Within r2SCANh+SOC, hexagonal CdTe is found to have a calculated bandgap energy of 1.46 eV. Experimentally, CdTe (P63mc) has a band gap of 1.47 eV (film, UV-Vis absorption).
HgZnCdSe₃ in Cc (-1% uniaxial strain along [010]) was studied in TPSSh, where its calculated bandgap energy equals 0.97 eV.
In₂Ga₄PAs₅ in Pmm2 (-2.4% uniaxial strain along [001]) was studied in HSE06, where its calculated bandgap energy equals 1.05 eV.
Ta₂ZnAl in Amm2 (+3% biaxial strain in the (001) plane, other dimensions held) was studied in HSEsol, where its calculated bandgap energy equals 0.00 eV.
CsAgH₂I₄ in I422 (on the lattice of CsKH2I4) was studied in TPSSh, where its calculated bandgap energy equals 1.72 eV.
Within HSE06, GaBNSb in P3m1 (+3.6% biaxial strain in the (0001) plane) is found to have a calculated bandgap energy of 0.00 eV.
Within r2SCAN-L, CaCu₂O₃ in Cmmm is found to have a calculated bandgap energy of 0.00 eV.
Within HSE06, GeHf₂SiSb₂ in P4̄m2 is found to have a calculated bandgap energy of 0.00 eV.
Within LDA, Cu₃Sn in P6₃/mmc (+1% biaxial strain in the (0001) plane) is found to have a calculated bandgap energy of 0.00 eV. In the lab, unstrained Cu3Sn (Cmcm) shows a band gap of 0 eV (metallic, no gap).
ScRu₂Ga in Fm3̄m was studied in HISS, where its calculated bandgap energy equals 0.00 eV.
Within HISS, Pt₇Cu in Fm3̄m is found to have a calculated bandgap energy of 0.00 eV.
GaAl₃Sb₄ in Cm was studied in HSE06, where its calculated bandgap energy equals 1.05 eV.
LaMn₂Sb₂ in P3̄m1 was studied in PBEsol+DMFT, where its calculated bandgap energy equals 0.00 eV.
Within HSE06, Ba2SrCu6Al3 in C2/m is found to have a calculated bandgap energy of 0.00 eV.
Cu₂ZnGeTe₃Se in P1 was studied in HSE06, where its calculated bandgap energy equals 0.78 eV.
Cd4Hg2S3TeSe2 in Cm was studied in PBEsol+D3(BJ), where its calculated bandgap energy equals 0.00 eV.
RuAsSe in P2₁/c (on the lattice of FeAsSe) was studied in HSE06, where its calculated bandgap energy equals 1.44 eV.
CsRb3H4Se4 in P1 (-2% uniaxial strain along [100]) was studied in r2SCAN+D3(BJ)-ATM, where its calculated bandgap energy equals 3.15 eV.
Within M06-SX, CsZnSb in P6₃/mmc is found to have a calculated bandgap energy of 0.96 eV.
TaNbAs4 in Cm (-1.5% uniaxial strain along [001]) was studied in HSE06, where its calculated bandgap energy equals 0.00 eV.
Within HSE12, kesterite Ag₂ZnGeS₄ is found to have a calculated bandgap energy of 2.52 eV. In the lab, Ag2ZnGeS4 (phase not stated) shows a band gap of 2.5 eV (powder).
Mg2CdC3N6 in C2/m was studied in r²SCAN, where its calculated bandgap energy equals 3.41 eV.
Within LDA, MgCd₂S₃ in P3̄m1 (-0.5% biaxial strain in the (0001) plane) is found to have a calculated bandgap energy of 0.63 eV.
Within HSE06, HfPtAu₂ in P4/mmm is found to have a calculated bandgap energy of 0.00 eV.
beta-As₂Te₃ (+1.6% biaxial strain in the (0001) plane) was studied in HISS, where its calculated bandgap energy equals 0.49 eV. Measurements on unstrained As2Te3 (C2/m) find a band gap of 1.0 eV (298 K).
KRb₃Pd₂H₄ in Amm2 (-1.6% uniaxial strain along [010]) was studied in HSE06, where its calculated bandgap energy equals 1.56 eV.
Within r²SCAN, HfZrMoCu in F4̄3m is found to have a calculated bandgap energy of 0.00 eV.
HfZrAsP in R3m was studied in optB86b-vdW, where its calculated bandgap energy equals 0.00 eV.
KTaO2 in P63/mmc was studied in mTASK, where its calculated bandgap energy equals 2.15 eV.
InZn₄Al₂ in C2/m was studied in GGA-PBEsol, where its calculated bandgap energy equals 0.00 eV.
LaLuZrGa₂ in I4̄m2 (at 8 GPa) was studied in r2SCAN-L, where its calculated bandgap energy equals 0.00 eV.
Within r²SCAN, NbTa₅ in Cmmm is found to have a calculated bandgap energy of 0.00 eV.